Computed values

- Ir5Sn7 (space group I4mm), -1.5% uniaxial strain along [001]: MACE-MPA-0 (machine-learned potential) cell volume per atom 20.2 Å^3/atom
- Sc2ZnSe4 (space group Fd-3m, No. 227): SevenNet-0 (machine-learned potential) cell volume per atom 24.4 Å^3/atom
- VTaN2 (space group P-6, No. 174), uniaxial strain ε = -0.75% along [0001]: SevenNet-0 (machine-learned potential) cell volume per atom 10.6 Å^3/atom
- Sn2PbSi (space group R3m): DFT (PBE) cell volume per atom 34.3 Å^3/atom
- K2CuGaCl6 (space group Fm-3m): DFT (PBEsol) cell volume per atom 22.8 Å^3/atom
- ordered Cd0.8Hg0.2Se (space group I-4m2, No. 119), +2% biaxial strain parallel to (100): DFT (r2SCAN) cell volume per atom 29.7 Å^3/atom
- AlIn2N3 (space group Cm, No. 8): MACE-MPA-0 (machine-learned potential) cell volume per atom 14.1 Å^3/atom
- PdPtMn2 (space group Pmmm, No. 47): PET-OMat-S (machine-learned potential) (remark: doubtful: it relaxed to a cell whose proportions differ from the given one's by over 8%) cell volume per atom 15.1 Å^3/atom
- Mg3Ag2Se4 (space group P-43m): DFT (PBEsol) cell volume per atom 24.8 Å^3/atom
- Ruddlesden-Popper strontium orthostannate (space group I4/mmm, No. 139): DFT (PBE) cell volume per atom 15.7 Å^3/atom
- cubic strontium hafnate (space group Pm-3m, No. 221), at 5 GPa: PET-OMat-S (machine-learned potential) cell volume per atom 13.8 Å^3/atom
- TaWMo (space group Fmm2): PET-OMat-S (machine-learned potential) cell volume per atom 16.6 Å^3/atom
- ordered Ba0.5Sr0.5TiO3 (space group Fm-3m, No. 225): DFT (PBE) cell volume per atom 12.7 Å^3/atom
- body-centered cubic lead: MEAM (force field) cell volume per atom 27.7 Å^3/atom [observed: Pb (Fm-3m): volume = 30.33 Å³/atom (diffraction)]
- alpha-cristobalite-like carbon dioxide: DFT (PBE) cell volume per atom 7.8 Å^3/atom [observed: CO2 (Pa-3): volume = 14.82 Å³/atom (150 K, diffraction)]
- chalcopyrite zinc silicon phosphide (space group I-42d, No. 122): PET-MAD-S 1.6 (machine-learned potential) cell volume per atom 18.9 Å^3/atom